Calculations on GaN2Zr in C2/m with GGA-PBEsol yield a density of states within about 0.4 eV of the Fermi level of 0.246 states/eV per atom.
Calculations on CNTaV in P-6m2 with PBEsol+DMFT yield a largest lasting moment of a d shell in the paramagnet of 0.245 μB, a largest instantaneous moment of a d shell of 1.797 μB and a mass enhancement of the quasiparticles of 1.220.
With r2SCAN+SOC, we obtain for B4GaP4Sb in Imm2 an energy of formation of -0.15 eV per atom.
Calculations on Mg2CdZnTe4 in P-4m2 with r²SCAN yield an energy of formation of -0.80 eV per atom.
Calculations on CMo2Zr in P63/mmc with HSE yield a lowest optical phonon at the zone centre (negative if imaginary) of -41.96 cm⁻¹.
Calculations on BaTe in Pm-3m (at 6 GPa) with r2SCANh yield a calculated band gap of 1.32 eV.
With r²SCAN, we obtain for Bi2S6SbSc in P1 (-2.4% [001] uniaxial strain) a volume of 26.2 Å³ per atom.
Calculations on Al4RuY5 in P4/mmm (with the lattice vectors of Sc5RuAl4) with HSEsol yield a calculated band gap of 0.00 eV.
With GGA-PBEsol, we obtain for GaAl2N3 in P63mc (+0.5% biaxial strain in the (0001) plane) a calculated band gap of 3.14 eV. When GaAl2N3 (alloy, P63mc) is measured, the band gap is 4.87 eV (film, optical transmittance and reflectance).
With DFT-LDA, we obtain for In3Sn2 in P-3m1 a lowest optical phonon at the zone centre (negative if imaginary) of 49.58 cm⁻¹.
Calculations on In5Ga2P5As2 in R3m (at 1 GPa) with r2SCAN+D3(BJ)-ATM yield a volume of 24.3 Å³ per atom.
Calculations on TlSe-type GaInSe2 in I4/mcm with PET-OMAD-S (machine-learned potential) yield a volume of 24.7 Å³ per atom.
With AK13, we obtain for Se5Sn2Sr4Te in C2/m a mean electron mass of 0.54 electron masses.
With HSE06+BSE, we obtain for O4SnZr in I-4m2 a binding energy of the lowest direct exciton of 0.550 eV, an energy of the lowest bright exciton of 4.676 eV and a refractive index at 589 nm with excitons of 2.028.
With PET-OMat-S (machine-learned potential), we obtain for RuTi5 in Cmmm a volume of 16.4 Å³ per atom.
With GGA-PBEsol, we obtain for As2Ga3In3Sb4 in Pmm2 an elastic Debye temperature of 230.3 K.
Calculations on MgHg5Se4Te2 in P3m1 (+2% biaxial strain in the (0001) plane) with DFT-LDA yield a volume of 30.2 Å³ per atom.
Calculations on NaScTe2 in R3m with B1WC yield a calculated smallest direct gap of 2.155 eV.
Calculations on Mg4ZnCdO6 in C2/m with N12 yield a mean electron mass of 0.32 electron masses.
With r2SCAN+rVV10, we obtain for OSn in Pca21 a lattice constant a of 5.342 Å, a lattice constant b of 5.618 Å, a lattice constant c of 5.069 Å, a density of 5.883 g/cm³ and a mean distance to the nearest neighbour of 2.102 Å. In experiments on OSn (tetragonal, P4/nmm), the density is 6.446 g/cm³ (273 K).
With MS-PBEl, we obtain for PdAuZn in I4mm (+0.75% biaxial strain in the (001) plane) a volume of 15.1 Å³ per atom.
With B3PW91, we obtain for Hg2MgS3 in Cc a calculated smallest direct gap of 1.909 eV.
With M06-SX, we obtain for Hf2Si in I4/mcm a calculated band gap of 0.00 eV.
With r2SCAN+D4, we obtain for AlGaO2 in R-3m (-1.2% [1-100] uniaxial strain) a density of states within about 0.2 eV of the Fermi level of 0.007 states/eV per atom.
Calculations on BaFNiP in P4/nmm (biaxial ε∥ = +1.6%, (001) plane) with GGA-PBEsol yield a volume of 18.4 Å³ per atom.
With GGA-PBEsol, we obtain for LuO8ScTa2 in C2 an energy of formation of -3.25 eV per atom.
With r²SCAN, we obtain for Cs2PdSe2 in Immm a volume of 32.8 Å³ per atom.
Calculations on La2P2PtRh in P-6m2 with MS2 yield a density of states within about 0.2 eV of the Fermi level of 0.305 states/eV per atom.
With SCAN, we obtain for CrB in Cmcm (+0.75% shear strain between [001] and [010]) a density of states within about 0.2 eV of the Fermi level of 0.595 states/eV per atom, a mean Fermi velocity of 3.630 10⁵ m/s, an energy relative to the unstrained cell of 0.328 meV/atom and a shear stress of 1.740 GPa.
With rev-vdW-DF2+SOC, we obtain for B2Fe in P6/mmm a calculated band gap of 0.00 eV.
With r²SCAN, we obtain for AlAu2InS2Se2 in C2 (remark: without LO-TO splitting) a top optical phonon of 463 cm⁻¹.
With HSE, we obtain for BiMoN3 in Cmcm (biaxial ε∥ = -2%, (001) plane) a lowest optical phonon at the zone centre (negative if imaginary) of -45.07 cm⁻¹.